Computed values

La3Pt2 [R-3] (fixed La3Rh2 cell) was studied in LAK, where its N(E) within ~0.4 eV of E_F equals 0.851 states/eV per atom.

Within PBEsol, W3Mo5N8 [P-6m2] (at 5 GPa) is found to have a N(E) within ~0.4 eV of E_F of 0.377 states/eV per atom.

HfNbIr2O8 [C2/m] was studied in PBEsol, where its N(E) within ~0.4 eV of E_F equals 0.310 states/eV per atom, its G_VRH equals 78.85 GPa and its VRH Young's modulus equals 215.2 GPa.

Within LDA, CuIn4GaS8 [F-43m] (biaxially strained by +1% in the (111) plane) is found to have a N(E) within ~0.4 eV of E_F of 0.071 states/eV per atom, a strain energy of 1.946 meV atom⁻¹ and an avg. in-plane stress (+ = tension) of 1.500 GPa.

Nd2Ir2O7 [Fd-3m] was studied in PBE (remark: doubtful: the average over energy may be far from the value at the Fermi level itself, and can even change the other way), where its N(E) within ~0.4 eV of E_F equals 0.921 states/eV per atom and its spin polarization ratio near the Fermi energy equals 54.61 %.

Within PBE, Cd3MnO4 [Pm-3m] (-4.5% uniaxial deformation along [001], cell otherwise fixed) is found to have a N(E) within ~0.4 eV of E_F of 0.058 states/eV per atom and a largest on-site spin moment of 4.514 μB.

Within PBE, lacunar spinel Mo4AlS8 [F-43m] (remark: doubtful) is found to have a N(E) within ~0.4 eV of E_F of 0.369 states/eV per atom and a spin polarization ratio near the Fermi energy of -12.17 %.

Within PBE, Mn3SnN [R-3m] (at 8 GPa) is found to have a N(E) within ~0.4 eV of E_F of 0.839 states/eV per atom and a largest on-site spin moment of 1.633 μB. In experiments on Mn3SnN (Pm-3m) at ambient pressure, the ordered moment is 2.5 μB (powder, for Mn, 250 K, neutron diffraction).